Computed values

SevenNet-l3i5+D3(BJ) (machine-learned potential) run on C6H9GaF3NO (space group P21/c) finished: bulk modulus = 11 GPa
DFT (PBEsol) run on VIrCoGa (space group F-43m) finished: calculated band gap = 0.00 eV
HSE06 hybrid DFT run on AuCuRb₂Cl₂Br₄ (space group No. 139), at p = 1.5 GPa (remark: doubtful: two programs disagree under PBEsol) finished: shortest distance from Au to its first shell of neighbours = 2.456 Å, longest distance from Au to its first shell of neighbours = 2.456 Å
LDA (VWN) run on MgZnSiAl₂ (space group No. 107), uniaxial strain ε = +2% along [110] finished: density of states within about 0.2 eV of the Fermi level = 0.326 states/eV per atom
MS2 run on PbNiLuLi (space group No. 216) finished: calculated band gap = 0.39 eV
rMS-RPBEl run on Pd₂PtMn (space group No. 123) (remark: doubtful: it includes the strain energy of another functional's geometry) finished: energy of formation = -0.39 eV per atom
B1WC run on 3R-CuScO₂, +3% biaxial strain parallel to (0001) finished: calculated smallest direct gap = 3.671 eV [lab value: unstrained CuScO2 (3-layer polytype, R-3m): optical gap = 3.88 eV (powder, UV-vis absorption spectra)]
WC run on L12 Fe3Pt (space group Pm-3m), spins parallel finished: calculated band gap = 0.00 eV
r2SCAN meta-GGA run on InScS₂ (space group No. 164) finished: density of states within about 0.2 eV of the Fermi level = 0.034 states/eV per atom, shear modulus (Hill average) = 22.24 GPa, Young's modulus (Hill average) = 58.40 GPa, elastic constant C11 = 94.57 GPa, elastic constant C12 = 29.16 GPa, elastic constant C13 = 27.97 GPa
rMS-RPBEl run on CF₂OS (space group No. 14) finished: mean electron mass = 4.15 electron masses
r2SCAN meta-GGA run on GaCdGd (space group No. 194), lattice fixed to that of GdZnGa finished: net moment = 2.46 μB per atom
r2SCAN+D4 run on hcp argon (remark: doubtful) finished: hole mass (harmonic mean over directions) = 2.845 m_e
HSE06 hybrid DFT run on Sc₆TeSe (space group No. 38), +2% biaxial strain parallel to (001) (remark: doubtful: the average over energy may be far from the value at the Fermi level itself, and can even change the other way) finished: density of states within about 0.2 eV of the Fermi level = 0.845 states/eV per atom
DFT (PBEsol) run on CaLu2O4 (space group Fd-3m) finished: bulk modulus = 129 GPa
rSCAN run on TiGe (space group No. 187), lattice fixed to that of SnGe finished: net moment = 0.64 μB per atom
rev-vdW-DF2 run on lead metastannate (space group No. 148) finished: onset of strong absorption (10 per μm) = 2.991 eV, reflectance at 589 nm = 18.50 %, refractive index at 589 nm = 2.510, extinction coefficient at 589 nm = 0.000, refractive index at 193 nm = 1.727, extinction coefficient at 193 nm = 1.229